Simulation summary

PET-OMat-S+D3(BJ) (machine-learned potential) gives C28H20N2O4 (C2/c) (at 3 gigapascals) (remark: without LO-TO splitting) a highest zone-center phonon frequency of 3213 cm-1.

r²SCAN+rVV10 predicts that ordered Ta0.5Nb0.5Ru2 (P-3m1) (remark: doubtful: it includes the strain energy of another functional's geometry) has a formation energy of -0.12 eV/atom.

TPSS predicts that Hf2Zr2TiO10 (R3m) (remark: doubtful: it includes the strain energy of another functional's geometry) has a formation energy of -3.36 eV/atom.

r2SCAN meta-GGA predicts that NaFeAlH6 (P312) (-0.75% (0001) biaxial strain) (remark: doubtful) has a hole mass (harmonic mean over directions) of 6.316 m_e.

PBEsol+DMFT gives Pd3Ge (Fm-3m) a largest lasting moment of a d shell in the paramagnet of 0.017 μB, a largest instantaneous moment of a d shell of 0.725 μB and a mass enhancement of the quasiparticles of 1.038.

DFT-LDA predicts that PdAu6In2 (C2/m) (remark: doubtful: it includes the strain energy of another functional's geometry) has a formation energy of -0.17 eV/atom.

DFT (PBEsol) gives MgLu3Rh3Cu2 (Amm2) (+0.8% (001) biaxial strain) a volume of 17.7 Å³/atom.

HSE06 hybrid DFT predicts that LaCu3Al2 (P6/mmm) (remark: doubtful) has a density of states within about 0.2 eV of the Fermi level of 0.458 states/eV per atom.

HSE06+D3(BJ) predicts that ErSeI (Pmmn) (remark: not the ground state) has a net magnetic moment of 1.00 μB/atom.

HSE06 hybrid DFT gives Sc8In2AlGa (Imm2) a density of states within about 0.4 eV of the Fermi level of 0.861 states/eV per atom.

r2SCAN meta-GGA gives ordered Ge0.25Sn0.75Te0.25Se0.75 (Imma) (Imma chemical order, 42% hetero-pairs) a density of 6.019 g/cm³, a mean distance to the nearest neighbour of 2.898 Å, a lattice constant a of 8.517 Å, a lattice constant b of 8.539 Å and a lattice constant c of 12.04 Å.

r2SCAN meta-GGA predicts that ordered Cd0.25Zn0.75O (P-4m2) (-1.5% (001) biaxial strain) has a reflectance at 589 nm of 13.31 %, a refractive index at 589 nm of 2.006, an extinction coefficient at 589 nm of 0.468, a refractive index at 193 nm of 1.907 and an extinction coefficient at 193 nm of 0.493.

HSEsol gives Ba2SrZr2HfO9 (P-3m1) a calculated smallest direct gap of 5.034 eV.

OFR2 predicts that Cu2ZnGeS4 (Ama2) has a calculated band gap of 0.00 eV. In the lab, Cu2ZnGeS4 (orthorhombic, Pmn21) shows a band gap of 2.1 eV.

SevenNet-l3i5 (machine-learned potential) gives Li4BaAs2 (R-3m) a formation energy of -0.86 eV/atom.

r2SCAN meta-GGA predicts that MnSe (P63/mmc) (remark: not the ground state; doubtful: it relaxed to a cell whose proportions differ from the given one's by over 8%) has a calculated band gap of 0.10 eV. Measurements on MnSe (NaCl type, Fm-3m) find a band gap of 2.5 eV.

r²SCAN+D3(BJ) gives C8H12N4 (P-1) (at 1 gigapascals) a volume of 8.6 Å³/atom. When C8H12N4 (P-1) at ambient pressure is measured, the volume is 9.86 Å³/atom (183 K, diffraction).

MACE-MPA-0 (machine-learned potential) gives Ni2AuAl (F-43m) a lowest optical phonon at the zone centre (negative if imaginary) of 113.4 cm⁻¹.

DFT (PBEsol) predicts that Zn2HgS2Te (I-4m2) has a calculated band gap of 0.41 eV.

HSE06 hybrid DFT predicts that Cu3AgCd2Si2Se8 (C2) has a density of 5.356 g/cm³, a mean distance to the nearest neighbour of 2.388 Å, a lattice constant a of 8.184 Å, a lattice constant b of 11.21 Å, a lattice constant c of 8.188 Å and a β of the conventional cell of 90.03 °.

DFT-LDA predicts that LiMnI4 (P2/m) has a net magnetic moment of 0.67 μB/atom.

HSE06 hybrid DFT gives CaPbSn2Te4 (P2/m) a calculated band gap of 0.88 eV.

v2-sregTM predicts that AlGaB4 (Immm) has a reflectance at 589 nm of 77.04 %, a refractive index at 589 nm of 1.540, an extinction coefficient at 589 nm of 4.515, a refractive index at 193 nm of 2.451 and an extinction coefficient at 193 nm of 3.035.

HSE06 hybrid DFT gives Sc3Cd2In (P4/mmm) a density of states within about 0.2 eV of the Fermi level of 0.511 states/eV per atom.